Simulation summary

Formula; Symmetry; System; observed; Theory; Remark; net spin moment [μB/atom]
CdCl2-type CoCl2; R-3m, #166; -; -; GGA-PBE; -; 1.00
Fe3Sn; P63/mmc; -; saturation moment per atom = 1.7 μB (single crystal, 2 K, SQUID magnetometry); GGA-PBEsol; -; 1.64
Co; Fm-3m, #225; (001) slab, 5.2 Å thick layer; -; vdW-DF-cx; -; 1.75
EuTe; Fm-3m, #225; (001) slab, 6.4 Å thick layer; -; LDA; -; 3.49
GdC2; I4/mmm, #139; (110) slab, 7.8 Å thick layer; -; r²SCAN+rVV10; not the ground state; 2.36
PrSbTe; P4/nmm, #129; -; -; r²SCAN+rVV10; -; 0.66
FeCo2Ni3; P4mm, #99; (110) slab, 6.9 Å thick layer; -; AM05; -; 1.36
Fe2CoMn; P4/mmm, #123; (110) slab, 5.9 Å thick layer; -; GGA-PBE; -; 2.23